Calculated properties

| crystal | symmetry | system | method | remark | result | lab value |
|---|---|---|---|---|---|---|
| beta-Si3N4 | P63/m | interstitial H next to interstitial O, net spin 1 μB at charge -2 and 0 μB at charge -3, in a metastable form at charge -3 | r2SCAN meta-GGA | one charge is never the lowest (negative U); the pair isn't bound at some charges; one charge would lose its carrier to a band | generalized coordinate change ΔQ, charge states -2/-3 2.68 amu^½ Å; maximum atomic displacement between charge states -2 and -3 0.26 Å | - |
| the (42-63) twin boundary in hcp Ru | - | - | RPBE | not checked against measurements | work of separation (W$_{sep}$) 4.18 J/m^2 | - |
| alpha-quartz silica | - | substitutional Cd on the Si site, M$_{tot}$ = 1 μ_B at q = +1, M$_{tot}$ = 0 μ_B at q = 0 | HISS | it has rearranged away from the named sites; the same atoms are lower as another defect; this method missed its lab check | trap level E$_t$ − E$_v$ (+/0) 2.06 eV; trap depth E$_c$ − E$_t$ (+/0) 6.92 eV | - |
| amorphous form of InGaZnO$_4$ | - | In atom (bonded to 5 O; to 6 O without the defect; 2.32 Å from the defect) at an O vacancy (charge 0; the missing O was bonded to 3 In and 1 Ga; nearest metals Ga at 1.8 Å, In at 2.0 Å, In at 2.3 Å, In at 2.6 Å and Ga at 3.6 Å) | HSE06 on r2SCAN geometries | such values missed their lab check, which had only other elements; a learned potential made the glass; it may ionize in a larger cell | ¹¹⁵In NQCC (C_Q) 271 MHz | - |
| interstitial H in amorphous In-Ga-Zn oxide (In:Ga:Zn = 1:3:6) | - | Fermi level at the conduction band minimum, against ½H2 | HSE06 hybrid DFT | a learned potential made the glass; the activation energy is too high, to judge by measurements | standard deviation over samples of the lowest formation energy plus long-range migration barrier, charge +1 0.08 eV | - |
| Al(CH$_3$)Br$_2$(ads) on Mo(111) | - | - | optB88-vdW//rev-vdW-DF2 | the same calculation in rev-vdW-DF2 missed its lab check on binding energies | Gibbs free energy change on adsorption (harmonic) at 200 °C and 10 Pa -2.23 eV; Gibbs free energy change on adsorption (harmonic) at 300 °C and 10 Pa -1.94 eV; Gibbs free energy change on adsorption (harmonic) at 400 °C and 10 Pa -1.66 eV | - |
| monoclinic hafnium oxide | P2$_1$/c, #14 | substitutional W on the Hf site, charge +1, spin 1/2, about C1 symmetry, nucleus: Hf with 7 O at 2.04 to 2.23 Å, 3.42 Å from the atom with the most spin | HSE06 hybrid DFT | - | spin density integrated over the atom's Voronoi cell 0.006 electrons; N$_s$↑ − N$_s$↓ in the atom's PAW sphere 0.001 electrons; p-orbital spin population in the atom's PAW sphere 0.001 electrons; atomic d spin population ρ$_d$ (PAW sphere) 0.004 electrons | - |
| NbPt$_3$ | P2$_1$/m, #11 | r2SCAN-relaxed structure, a < b < c | r2SCAN+SOC | - | average Fermi velocity 3.38 ×10⁵ m/s | - |
| hydroxylated α-Al2O3(0001), with 15.3 bridging OH per nm² | - | O atom (in CH3O3S; bonded to S, and to Al of the surface; accepting an H bond from O) of the adsorbed product of the step OH* + MeSO3H → O3SMe* + H2O, coverage 0.73 per nm² | HSE06 ΔSCF on r2SCAN+rVV10 geometries | not checked against measurements; the product may have lower forms | O 1s CLS w.r.t. the S-bound O site of gas-phase MsOH -1.90 eV | - |
| HCl attack on an InCl$_2$(H$_2$O)-SbH$_2$ cluster representing InSb with In–Sb bond rupture in aqueous medium | - | 1 M pre-complexed etchant, +3 explicit H2O, new metal-ligand bond forms first | ωB97M-V/SMD//B3LYP-D4 | this method missed its lab check; includes the metal's uptake of water; the metal may hold too few waters | ΔE$_{elec}$ of the product complex vs. separated reactants -49.5 kJ/mol | - |
| O vacancy with added 2 H near the interface of amorphous Al2O3 on β-Ga2O3(-201) | - | 1.1 Å into the β-Ga2O3 from interface 1 | r2SCAN meta-GGA | one site in one model; shallow levels aren't counted; the passivant doesn't stay bonded at the defect; includes a wider rearrangement of the stack | stable charge with the Fermi level at the VBM of β-Ga2O3 4 e; stable charge with the Fermi level at the CBM of β-Ga2O3 2 e | - |
| Al(CH$_3$CH(CH$_2$)CH$_3$)2Br* → Al(CH$_3$CH(CH$_2$)CH$_3$)Br* + CH$_3$CH(CH$_2$)CH$_3$* on the Al-terminated Al$_3$Ti(110) surface | - | - | harmonic transition-state theory on rev-vdW-DF2 | this method missed its lab check on barriers; no saddle, as the path falls straight to the products | log₁₀ of the forward rate constant k$_f$ (s⁻¹) at 200 °C 13.0; log₁₀ of the forward rate constant k$_f$ (s⁻¹) at 300 °C 13.1; log₁₀ of the forward rate constant k$_f$ (s⁻¹) at 400 °C 13.1; log10(k$_{rev}$/s⁻¹) at 300 °C, per site at unit coverages 9.3; log₁₀ of the surface reaction probability per collision from the gas phase at 300 °C 0.0 | - |
| amorphous Zr2Al2O7 | - | reaction Al-O + NH3 → Al-NH2 + H-O of one molecule with one Al-O bond, at one 1.83 Å bond picked for a low transition state, with the attacked Al bonded to 5 O, and the leaving O to 2 Al and 1 Zr at angles of 111° and 127° to the bond | r2SCAN+rVV10 | this method missed its lab check on reaction energies; a learned potential made the glass; other bonds change too; the search is unsure in glasses with a metal; the attacked bond doesn't fully break | reaction energy ΔE referenced to the isolated molecule and the bare glass, negative if favorable 0.45 eV | - |
| Cu3 adsorbed on clean wurtzite ZnO(10$\bar{1}$0) | - | unreacted with the surface | GGA-PBEsol | the same calculation in r2SCAN+rVV10 missed its lab check | energy of the heaped or upright form less the flat-lying form 0.45 eV | - |
| O vacancy near the interface of amorphous Al$_2$O$_3$ on bixbyite In$_2$O$_3$(001) | - | z = 0.1 Å into amorphous Al$_2$O$_3$, with z = 0 at interface 1 | TASK | one site in one model; a metastable level in HSE06; includes a wider rearrangement of the stack; the same calculation in HSE06 missed its lab check | ε(+1/0) above E$_V$ of bixbyite In$_2$O$_3$ 2.15 eV | - |
| fluorine incorporated in place of oxygen in an amorphous oxide of In, Ga and Zn in the atomic ratio 4:1:1 | - | O site originally coordinated by two Ga at 1.85 and 1.87 Å and one In at 2.13 Å | HSE06 hybrid DFT | a learned potential made the glass; not checked against measurements; one site in one model | O-vacancy filling reaction energy vs. ½F$_2$ (q$_{empty}$ = 0, q$_{filled}$ = +1, E$_F$ at CBM, favorable below zero) -4.49 eV; O-vacancy filling reaction energy vs. ½F$_2$ (q$_{empty}$ = +2, q$_{filled}$ = +1, E$_F$ at CBM, favorable below zero) -3.77 eV | - |
| HfBr$_4$/Si(100)-(2×1)-H (one H bonded to each dimer atom) | - | not dissociated, surface concentration 0.85E14 cm-2 | HSE06-D3//r2SCAN+rVV10 | not checked against measurements | adsorption energy (negative if bound) -0.77 eV | - |
| the reaction B2* → 2 B* on Ni/Si-terminated NiSi(111) | - | - | r2SCAN+rVV10//rev-vdW-DF2 | the same calculation in rev-vdW-DF2 missed its lab check; the saddle has no imaginary mode on a rigid slab; the barrier may be too low, as DFT didn't follow the whole path | activation energy (E$_a$) relative to the adsorbed reactant state 0.43 eV | - |
| gas-phase reaction Si(NMe2)3(NEt2) → Si(NMe2)3 + NEt2 | - | - | a collision-limit estimate on PBE0-D3(BJ) | not checked against measurements | maximum possible log10 k∞ at 200 °C, k∞ in s⁻¹ -20.9; maximum possible log10 k∞ at 300 °C, k∞ in s⁻¹ -13.6; maximum possible log10 k∞ at 400 °C, k∞ in s⁻¹ -8.4 | - |
| [Al(H$_2$O)$_6$]³⁺ complex in water | - | singlet octahedral complex | B3LYP-D4/C-PCM with no outer waters | - | Al–OH2 bond length 1.902 Å | - |
| 4H-SiC | P63mc | vacancy of Si next to interstitial H, 4H polytype, charge -2, spin 1/2, on the quasi-cubic site of Si, about C1 symmetry, nucleus: Si with 4 C at 1.83 to 1.90 Å, 1.83 Å from the atom with the most spin, the lower in isotropic coupling's size of 2 such | DD-PBE0 on HSE06 geometries | the isotropic part lacks core polarization | ²⁹Si a$_{iso}$ 28.4 MHz; silicon-29 dipolar hyperfine coupling constant (A∥ − A$_{iso}$)/2 0.76 MHz | - |
| NiAl | Pm-3m | interstitial N, most stable site, N taken from NH3 with release of H2 | PBEsol on rescaled r2SCAN geometries | not checked against measurements | solution energy without ZPE correction 2.52 eV; impurity solution energy after r2SCAN zero-point correction 2.11 eV | - |
| InP | P63mc | I2 stacking fault on (0001) | PBEsol on r2SCAN geometries | - | fault energy per unit area -21.9 mJ/m² | - |
| amorphous In-Zn oxide (In:Zn = 1:3) | - | In atom (neighbours O at 2.13, 2.17, 2.18, 2.19 and 2.24 Å; nearest metal Zn at 3.06 Å; 4.44 Å from the defect) at an O vacancy (charge +1; the missing O was bonded to 1 In and 3 Zn; nearest metals In at 1.9 Å, Zn at 2.0 Å, Zn at 2.1 Å, Zn at 2.3 Å and Zn at 3.4 Å) | HSE06 on r2SCAN geometries | not checked against measurements; a learned potential made the glass; it may ionize in a larger cell; this method's Ga and In couplings were 30 to 70% too small in two measured radicals; the isotropic part lacks core polarization; this form is never the stable one in HSE06 | ¹¹⁵In Fermi contact hyperfine coupling 69.7 MHz; principal value of A(¹¹⁵In) with the smallest magnitude 68.5 MHz; ¹¹⁵In A-tensor principal value (middle by absolute value) 68.9 MHz; largest-magnitude principal value of the ¹¹⁵In hyperfine tensor 71.9 MHz | - |
| beta-Mo$_8$O$_{23}$ | - | - | rev-vdW-DF2 | - | volume 14 Å³/atom | volume = 14.21 Å³/atom (diffraction) |
| Al(C2H5)(acac) adsorbed on Al-terminated RuAl(100) | - | acac: acetylacetonate | rev-vdW-DF2 | - | shortest bond from adsorbate Al to surface Al 2.61 Å; minimum adsorbate–surface Al–Ru distance 2.71 Å; minimum adsorbate–surface C–Al distance 2.20 Å; minimum adsorbate–surface O–Al distance 1.86 Å; Al–C bond distance in the adsorbate 1.98 Å; longest intra-adsorbate C-C bond length 1.54 Å | - |
| gas-phase reaction [Li(OtBu)]2 → 2 Li(OtBu) | - | - | ωB97M-V//PBE0-D3(BJ) | not checked against measurements | heat of dissociation at 298 K 236.3 kJ/mol; Gibbs energy change on reaction at 298 K and 1 bar 194 kJ/mol; Gibbs energy change on reaction at 500 K and 1 bar 162 kJ/mol; Gibbs energy change on reaction at 700 K and 1 bar 130 kJ/mol | - |
| reaction of Si(OH)$_2$F–OSi(OH)$_3$ (model compound for SiO$_2$) with HF and the H$_3$O⁺ ion that cleaves the Si–O linkage in water | - | 3 additional explicit water molecules, 1 M preassociated etchant, associative pathway | ωB97M-V/C-PCM//B3LYP-D4 | this method missed its lab check | activation free energy at 25 °C (largest rise from the reactants or any earlier minimum) 43.6 kJ/mol; log10 of the Eyring rate constant per bond (s⁻¹) at 25 °C and 1 M preassociated etchant 5.2 | - |
| hexagonal lanthanum oxide | P$\bar{3}$m1, #164 | substitutional Sb on the La site, charge -2, on the O site with 4 La at 2.37 to 2.45 Å, atom: O with 1 Sb at 2.17 Å, 5 La at 2.54 to 3.00 Å and 1 O at 2.78 Å, 2.2 Å from the defect | r2SCAN ΔSCF | such values missed their lab check | O 1s BE shift referenced to the same crystallographic site in the pristine host 0.68 eV; O 1s XPS chemical shift vs. the mean of all oxygen sites in the defect-free crystal 0.41 eV; initial-state term of ΔE$_B$(O 1s) (defective minus perfect crystal, same site) 0.70 eV; final-state contribution to the O 1s core-level shift relative to the same site in the perfect crystal -0.02 eV | - |
| bismuth-doped SiGe (F-43m) with a dopant concentration of 7.3×10²⁰ atoms/cm³ (3.12% of the germanium replaced) | - | ordered alloy, neutral dopants in a periodic supercell, undoped r2SCAN lattice parameters, without SOC | TASK on r2SCAN geometries | not checked against measurements; the mass is rough, as the band is strongly mixed | zone-folding-corrected Fermi velocity ratio v$_F$(doped)/v$_F$(undoped band) 1.02 | - |